Computed values

AuRbSSe in Pmc21 by r2SCAN+rVV10 → average volume per atom 27.3 Å3/atom
YbAgSb in Pnma by r2SCAN → average volume per atom 24.3 Å3/atom [experimental value: volume 24.57 Å³/atom (diffraction)]